## Li6O(CO3)2 (space group Immm)
DFT (r2SCAN) results
formation energy per atom: -1.9 eV atom⁻¹

## sodium fluoroborate (space group I41/a)
DFT (PBE) results
cell volume per atom: 12 Å³/atom
lab value: NaBF4 (Cmcm): volume 12.11 Å³/atom (diffraction)

## BaHfV2O8 (space group C2/m)
DFT (r2SCAN) results
theoretical E_g (direct): 3.61 eV

## Li9Fe2Pd9 (space group P4mm)
DFT (r2SCAN) results
theoretical energy gap: 0.0 eV

## Zr2Fe3Ga (space group R-3m)
DFT (PBE) results
net magnetization: 0.6 Bohr magnetons per atom

## Tl2Sn3Te10 (space group I422)
DFT (r2SCAN) results
formation energy per atom: -0.2 eV atom⁻¹

## Rb2Zn3S4 (space group Ibam)
r2SCAN+rVV10 results
bulk modulus: 36 GPa

## WC-type CrC (space group P-6m2)
DFT (r2SCAN) results
theoretical density: 6.49 g/cc
atomisation energy per atom: 5.47 eV atom⁻¹
total DOS at the Fermi energy: 0.30 per eV per atom

## Ni2SnP (space group Pnma)
DFT (r2SCAN) results
ε_d of occupied Ni states: -2.54 eV

## NaNi3F12 (space group R-3)
r2SCAN+U results
remark: the magnetic order is undecided
largest atomic magnetic moment: 2.20 Bohr magnetons
μ_0M_s: 0.19 T
magnetic energy difference ΔE = E_other − E_FM (lowest-energy other order): 0.0 meV per magnetic atom

## RbCoO2 (space group Pna21), element: Co
PBEsol+U+V (U and V by linear response) results
largest magnetic moment on any atom calculated with PBEsol+U+V: 2.66 Bohr magnetons

## Ba2Ag2ZnO2Se2 (space group Cmce)
r2SCAN+rVV10 results
theoretical energy gap: 1.5 eV

## Cu2CdI4 (space group I-42m)
DFT (PBE) results
cell volume per atom: 35 Å³/atom

## Pa8Ni6In (space group R-3)
DFT (r2SCAN) results
theoretical density: 13.10 g/cc
atomisation energy per atom: 5.68 eV atom⁻¹
total DOS at the Fermi energy: 1.193 per eV per atom

## barium nitride hydride (space group R-3m), gap: HSE06, wavelength: 589, thickness: 500
r2SCAN+rVV10 with independent particles and HSE06's gap results
high-frequency dielectric constant ε_∞ in the independent-particle approximation: 5.76

## ZrV4N5 (space group R-3m), no spin
DFT (PBE) results
formation energy per atom: -1.1 eV atom⁻¹